DFT (PBEsol) run on TiW2AlC2 [P6_3/mmc, hexagonal], (0001) biaxial strain, ε = +3% finished: volume = 12.4 Å³/atom
DFT (r2SCAN) run on Mn4NiC2As [P-6m2, hexagonal] (remark: doubtful) finished: volume = 11.1 Å³/atom
revTPSS run on ZrTe3 [P4/mmm, tetragonal] finished: volume = 28.1 Å³/atom; vs observed: ZrTe3 (P21/m): volume 28.95 Å³/atom (293 K, diffraction)
MACE-MPA-0 (machine-learned potential) run on Hf4CrN4 [I4/m] finished: shear modulus (Hill average) = 69.53 GPa, Young's modulus (Hill average) = 187.2 GPa, elastic constant C11 = 250.6 GPa, elastic constant C12 = 211.6 GPa, elastic constant C13 = 112.5 GPa, elastic constant C33 = 469.9 GPa
r2SCAN+SOC run on Pt2Mg3 [P-3m1] finished: energy of formation = -0.71 eV/atom
PET-MAD-S 1.6 (machine-learned potential) run on GeSiCSn [I2_12_12_1, orthorhombic], ε_[010] = -1%, uniaxial finished: energy relative to the unstrained cell = 0.734 meV/atom, uniaxial stress, positive in tension = -1.370 GPa
optB86b-vdW run on Al5PAs3Sb [Imm2, orthorhombic] (remark: doubtful: it includes the strain energy of another functional's geometry) finished: energy of formation = -0.43 eV/atom
DFT (r2SCAN) run on In2AlF6 [C2/m, monoclinic] (remark: doubtful: the result may have an error that comes from the set-up or the analysis) finished: reflectance at 589 nm = 10.46 %, refractive index at 589 nm = 0.523, extinction coefficient at 589 nm = 0.129
PET-MAD-S 1.6 (machine-learned potential) run on Mg2Au2Ga [Immm, orthorhombic] finished: volume = 18.8 Å³/atom
DFT (r2SCAN) run on La8Pd2Se2S3O [C2/m, monoclinic], at a pressure of 4.5 GPa finished: density of states within about 0.4 eV of the Fermi level = 0.563 states/eV per atom
LDA+U run on NpBr3 [P6_3/m, hexagonal], (0001) biaxial strain, ε = +2.4% finished: largest spin moment on one atom = 4.035 μB, energy relative to the unstrained cell = 3.691 meV/atom, mean in-plane stress, positive in tension = 0.919 GPa
DFT-LDA run on C3H9ClSi [P2_1/m, monoclinic], at a pressure of 2 GPa (remark: doubtful) finished: mean electron mass = 0.56 m_e
DFT (PBEsol) run on Pb2SnZnS4 [Pm, monoclinic] (remark: doubtful) finished: hole mass (harmonic mean over directions) = 0.544 m_e
HSE06+BSE run on Ca2AuO2Cl [R-3m, rhombohedral], (0001) biaxial strain, ε = -2% finished: binding energy of the lowest direct exciton = 0.704 eV, energy of the lowest bright exciton = 3.344 eV, refractive index at 589 nm with excitons = 2.303
TM run on InAl3AsSb3 [Amm2, orthorhombic] finished: median energy of the optical transitions = 3.601 eV
DFT (PBEsol) run on Cs2InF5 [P4/mmm, tetragonal] finished: calculated smallest direct gap = 5.101 eV